crystal  space group  system  functional  remark  result  measured
FeB-type TiB  -  -  MACE-MPA-0 (machine-learned potential)  -  V/N 10.5 Å³/atom  volume 10.67 Å³/atom (diffraction)
Y3RhAl3Sn2(10-10) surface  #189  12.4 Å thick  vdW-DF3-opt2  -  work function 3.59 eV  -
Sr2Ga6Al7Si  P1  middle pair  r²SCAN  -  average DOS within approximately ±0.4 eV of the Fermi level 0.249 states/eV per atom; E_int of the pair (< 0 for attraction) -0.108 eV  -
ordered PbS0.4Se0.6(010) surface  #71  12.1 Å thick  HSE06  -  mean nearest-neighbour (NN) spacing 2.787 Å; height difference between the highest and lowest nuclei in the film 9.306 Å; minimum atomic pair distance r_min 2.695 Å  -
1T-VSe2  P-3m1  Si substituting for Se, 1 in 18  HSE06+D3(BJ)  doubtful  total spin moment per cell 4.979 Bohr magnetons; maximum atom-resolved spin moment 1.668 Bohr magnetons  -
haydeeite (MgH6Cu3O6Cl2)  -  neutral Li interstitial defect (Li_i), 36 atoms per supercell  N12  -  total spin moment per cell 4.997 Bohr magnetons; maximum atom-resolved spin moment 0.558 Bohr magnetons  -
Pd5Ag3  Fmmm  -  optB88-vdW  -  average DOS within approximately ±0.2 eV of the Fermi level 0.759 states/eV per atom  -
AgCuHgSiSe4  #82  Au on the Hg site (Au_Hg), 1 out of 4  BEEF-vdW  doubtful: it includes the strain energy of another functional's geometry  energy of substitution 0.49 eV  -